CaNb2O4 (Pbcm): theory against experiment

Volume
- experiment: 12.55 Å³/atom (diffraction)
- calculated, r²SCANh: 12.47 Å³/atom
- calculated, DFT-PBEsol: 12.37 Å³/atom
- calculated, DFT-r2SCAN: 12.56 Å³/atom
- calculated, PBE0: 12.44 Å³/atom
- calculated, DFT-HSE06: 12.47 Å³/atom
- calculated, r²SCAN+rVV10: 12.46 Å³/atom